Simulation summary

rock salt tin(II) selenide (Fm-3m), uniaxial strain ε = -1.5% along [111] by DFT (PBEsol) -> calculated band gap Eg 0.00 eV [experimental value: unstrained SnSe (orthorhombic GeS type, Pnma): band gap = 0.9 eV]
CNTi3V (Imm2) by DFT (PBEsol) -> DOS within ~0.2 eV of EF 0.495 states/eV per atom, arithmetic mean of the Voigt and Reuss shear moduli 109.1 GPa, Hill Young's modulus EH 274.6 GPa, free-carrier plasma energy averaged over all directions 2.404 eV, direction-averaged ρλ 22.30 10⁻¹⁶ Ω m², Poisson's ratio (Hill) 0.258
Li3NbSeTe3 (R3m) by hybrid DFT (HSE06) -> calculated smallest direct gap 1.008 eV
AuPd (C2/m) by r2SCAN+D3(BJ) -> DOS within ~0.2 eV of EF 0.690 states/eV per atom, average electron speed at the Fermi level 4.003 10⁵ m/s
Mo3O12W (P1), +1.5% equibiaxial strain in (001) by DFT (r2SCAN) (remark: doubtful: two programs disagree under PBEsol) -> minimum first-shell coordination distance d_min of W 1.754 Å, maximum first-shell bond length around tungsten 2.191 Å
Nb4WC2N3 (P-6m2) by DFT (r2SCAN) -> calculated band gap Eg 0.00 eV
Cl6LiRbSn (P312) by DFT (r2SCAN) -> formation energy from the elements -1.64 eV per atom
FrLuSe2 (R-3m), under biaxial strain of +1.6% in the (10-10) plane, other dimensions fixed by DFT (PBEsol) -> calculated smallest direct gap 1.660 eV
SnSi3 (P3m1), -3% uniaxial strain along [0001] by r2SCANh (remark: doubtful) -> calculated smallest direct gap 0.605 eV
HfWCu (P4/nmm) by PET-MAD-S 1.6 (machine-learned potential) -> bulk modulus 161 GPa
AsBa4Cl2Rh (P2/m) by WC -> formation energy from the elements -1.54 eV per atom
Ag2Al2Se3Te (C2) by DFT-LDA (remark: doubtful: it includes the strain energy of another functional's geometry) -> formation energy from the elements -0.48 eV per atom
Mo3N2Zr (Amm2) by DFT (PBEsol) -> calculated band gap Eg 0.00 eV
GdIr2Si2 (I4/mmm) by DFT (PBEsol) -> lattice constant a 4.044 Å, c-axis length 9.960 Å, mass per unit volume 12.19 g/cc, ⟨dNN⟩ 2.534 Å [experimental value: a = 4.06, c = 9.93 Å (X-ray diffraction)]
CuNiSb (F-43m) by hybrid DFT (HSE06) -> calculated band gap Eg 0.00 eV
ZnO (zinc(II) oxide) (F-43m) by DFT-LDA -> cell volume per atom 11.4 Å^3/atom [experimental value: ZnO (P63mc): volume = 11.80 Å³/atom (diffraction)]
CdMg2Se4Te2Zn3 (P1) by DFT (PBEsol) -> mass per unit volume 4.860 g/cc, ⟨dNN⟩ 2.510 Å, lattice constant a 7.273 Å, cell length b 7.282 Å, c-axis length 7.308 Å, mean Zn–neighbor distance (4 nearest neighbors) 2.525 Å
HgInPTe (R3m), +1.5% biaxial strain in the (10-10) plane by DFT (r2SCAN) -> minimum optical phonon frequency ω_min at the Γ point (imaginary modes negative) 29.72 cm^-1
CO2 (carbon dioxide) (P4_32_12) by HSE06@PBE -> calculated smallest direct gap 9.193 eV
GaIn3S2Se2 (R3m), under biaxial strain of +2% in the (0001) plane, other dimensions fixed by r2SCAN+D3(BJ)-ATM -> ΔE vs. the undeformed cell 6.953 meV per atom, direction-averaged in-plane stress σip (positive for tension) 1.981 GPa
spinel magnesium orthogermanate, +2% equibiaxial strain in (001) by GLLB-SC -> calculated smallest direct gap 5.979 eV [experimental value: Mg2GeO4 (spinel, Fd-3m): optical gap = 5.1 eV (film, spectroscopic ellipsometry)]
N2O2Pt (R-3m), 3 GPa by rVV10 -> minimum optical phonon frequency ω_min at the Γ point (imaginary modes negative) 89.03 cm^-1
BGe2LaRu2 (P4/mmm) by DFT (PBEsol) -> ρλ product along [001] 11.84 10⁻¹⁶ Ω m², Poisson's ratio (Hill) 0.251, longitudinal sound speed in the polycrystalline material 5.851 km/s, polycrystalline transverse sound velocity 3.375 km/s, elastic Debye temperature θD 442.6 K
HgSe (Pmmn) by Stillinger-Weber (force field) -> cell volume per atom 32.3 Å^3/atom [experimental value: HgSe (F-43m): volume = 28.07 Å³/atom (diffraction)]